First-principles data

RbAu<sub>4</sub>Cd<sub>6</sub> in P-6m2, #187 / DFT (r2SCAN) / volume: 22.9 Å³/atom
ordered CdS<sub>0.5</sub>Te<sub>0.5</sub> in C2/m, #12 / DFT (PBEsol) / mean distance from the Cd site to its 6 nearest neighbours: 2.870 Å
V<sub>2</sub>Se<sub>8</sub>I in I422, #97, +0.75% [110] uniaxial strain / DFT (PBEsol) (remark: doubtful: the gap is so narrow that the bands may be crossed or inverted) / calculated band gap: 0.08 eV
PbLaScO<sub>4</sub> in I4mm, #107 / DFT (PBEsol) / hole mass (harmonic mean over directions): 0.857 m_e
MoV3Se8 in C2/m / HSEsol / largest spin moment on one atom: 1.891 μB
baddeleyite-type TiO<sub>2</sub>, 4 GPa / DFT (PBEsol) / volume: 9.4 Å³/atom; vs experimental value: TiO2 (P21/c) at ambient pressure: volume = 8.68 Å³/atom (diffraction)
ZrO<sub>2</sub> in P4<sub>2</sub>/nmc, #137, 4 GPa / GW (G0W0@PBE) / calculated smallest direct gap: 5.632 eV; vs experimental value: ZrO2 (tetragonal, P42/nmc): smallest direct gap = 5.87 eV (film, nanostructure, 5 nm layers in Al2O3 nanolaminate, Al2O3 absorption subtracted, optical transmission and reflection)
2H-SiC in P6<sub>3</sub>mc, #186, wurtzite input cell / DFT (PBE) (remark: doubtful: it includes the strain energy of another functional's geometry) / energy relative to the P3m1 structure: 3.32 meV/atom
MnCoF<sub>4</sub> in Cmmm, #65, +1.6% [100] uniaxial strain, lateral dimensions fixed / MACE-MPA-0 (machine-learned potential) / energy relative to the unstrained cell: 1.486 meV/atom / uniaxial stress, positive in tension: 2.208 GPa
cubic perovskite BaTiO<sub>3</sub>, +2% biaxial strain parallel to (001) / PET-OMAD-S (machine-learned potential) / volume: 12.9 Å³/atom; vs experimental value: unstrained BaTiO3 (Pm-3m): volume = 12.87 Å³/atom (diffraction)
AuAlS2 in P63/mmc / PBEsol+D3 / elastic Debye temperature: 227.0 K
ordered In<sub>0.5</sub>Ga<sub>0.5</sub>As in R-3m, #166, in the InGaSb<sub>2</sub> lattice / LAK / density of states within about 0.2 eV of the Fermi level: 0.681 states/eV per atom
YScInN<sub>3</sub> in C2/m, #12, 16 GPa / DFT (PBEsol) / mean electron mass: 0.38 m_e
B<sub>3</sub>As<sub>2</sub>Sb in Imm2, #44, in the B<sub>3</sub>P<sub>2</sub>Sb lattice / WC / calculated band gap: 0.67 eV
Zr<sub>4</sub>Co<sub>7</sub>Ge<sub>6</sub> in Im-3m, #229, +2.4% biaxial strain parallel to (111) / SevenNet-0 (machine-learned potential) / volume: 14.9 Å³/atom
CoCu in P-6m2, #187, +0.8% [11-20] uniaxial strain / DFT (PBEsol) / density of states within about 0.2 eV of the Fermi level: 1.038 states/eV per atom / mean Fermi velocity: 3.127 10⁵ m/s / spin polarisation near the Fermi level: -67.86 % / largest spin moment on one atom: 1.694 μB / energy relative to the unstrained cell: 0.245 meV/atom